When In5Ag (P4/mmm, no. 123) is calculated with hybrid DFT (HSE06), the B_0 is 43 GPa.

We ran PET-OMat-S (machine-learned potential) on Sn2Ge3Se2Te3 (R3m, no. 160) and found that its B_0 is 30 GPa.

We ran PET-OMat-S (machine-learned potential) on MoNbCN (R3m, no. 160) and found that its B_0 is 254 GPa.

When SrB2Te4 (Cccm, no. 66) is calculated with PET-OMAD-S+D3(BJ) (machine-learned potential), the B_0 is 37 GPa.

We ran DFT (PBEsol) on BiLi2NaBr6 (R3, no. 146) and found that its B_0 is 21 GPa.

When Cu2InAlSe2S2 (P1) is calculated with HISS, the B_0 is 71 GPa.

When Lu2AsBi (R-3m, no. 166) is calculated with MACE-MPA-0 (machine-learned potential), the B_0 is 65 GPa.

We ran SevenNet-0 (machine-learned potential) on ZrRuIrSi2 (I-4m2) and found that its B_0 is 183 GPa.

When Cu2BeSiTe4 (I-4, no. 82) is calculated with DFT (PBEsol), the B_0 is 62 GPa.

We ran PET-OMAD-S+D3(BJ) (machine-learned potential) on Rh4As4Se3S (R3) and found that its B_0 is 151 GPa.

When Al3MoSc2 (R-3m, no. 166) is calculated with hybrid DFT (HSE06), the B_0 is 115 GPa.

When Cd3PCl3 (Pm, no. 6) is calculated with PET-OMat-S (machine-learned potential), the B_0 is 18 GPa.

We ran MACE-MPA-0 (machine-learned potential) on RhCo (Amm2, no. 38) and found that its B_0 is 217 GPa.

We ran hybrid DFT (HSE06) on AlMoNb4 (P4/mmm, no. 123) and found that its B_0 is 190 GPa.

We ran DFT (PBEsol) on MoTaZrSi6 (P2, no. 3) and found that its B_0 is 182 GPa.

We ran rev-vdW-DF2 on InGaSSe (R3m) and found that its B_0 is 28 GPa.

When AuMo2C (P63/mmc, no. 194) is calculated with DFT (PBEsol), the B_0 is 238 GPa.

When In2GeBr2I2 (C2/m, no. 12) is calculated with SevenNet-l3i5 (machine-learned potential), the B_0 is 12 GPa.

We ran DFT (PBEsol) on PdPtHfMg (F-43m, no. 216) and found that its B_0 is 157 GPa.

We ran DFT (PBEsol) on Ga4ReMn3Si4 (I4mm, no. 107) and found that its B_0 is 186 GPa.

When Hg4STe3 (R3m, no. 160) is calculated with Stillinger-Weber (force field), the B_0 is 47 GPa.

We ran PET-MAD-S 1.6 (machine-learned potential) on Al3InP2Sb2 (Cm, no. 8) and found that its B_0 is 61 GPa.

When Al3Cu3NbTa (P4mm, no. 99) is calculated with PET-OMAD-S (machine-learned potential), the B_0 is 137 GPa.

When MnCoCaGe2 (I-4m2, no. 119) is calculated with PET-OMat-S (machine-learned potential), the B_0 is 86 GPa.

When Os2B3 (P63/mmc) is calculated with PET-OMAD-S (machine-learned potential), the B_0 is 330 GPa. In experiments on Os2B3 (P63/mmc), the bulk modulus is 397 GPa (powder, synchrotron XRD in a diamond anvil cell to 358 GPa).

We ran DFT (PBEsol) on Zn6HgCdSe8 (P3m1, no. 156) and found that its B_0 is 60 GPa.

When NaCu3S2 (P-3m1) is calculated with PET-OMAD-S (machine-learned potential), the B_0 is 23 GPa.

We ran DFT (r2SCAN) on CaBaSb (P4/nmm, no. 129) and found that its B_0 is 30 GPa.

We ran DFT (PBEsol) on MgCd5S4TeSe (Cm) and found that its B_0 is 54 GPa.

We ran DFT (PBEsol) on Ni5GeGa (P4/mmm, no. 123) and found that its B_0 is 179 GPa.

We ran DFT (PBEsol) on Rh4As4Te3S (Cm) and found that its B_0 is 134 GPa.

We ran DFT (PBEsol) on BiSr2SbO6 (R-3, no. 148) and found that its B_0 is 125 GPa.